Computed values

We ran DFT-HSE06 on tetragonal magnesium tantalate [P42/mnm] (under uniaxial strain of +1.6% in the [110] direction) and found that its calculated minimum direct band gap is 4.433 eV, its strain energy E_s is 3.287 meV/atom and its uniaxial stress σ (positive in tension) is 5.715 GPa. In the lab, unstrained MgTa2O6 (P42/mnm) shows a band gap of 4.28 eV (absorption edge in optical transmission).

When tetragonal CaSr3Br8 [I4/mmm] is calculated with PET-MAD-S 1.6 (machine-learned potential), the average volume per atom is 32.8 A^3/atom.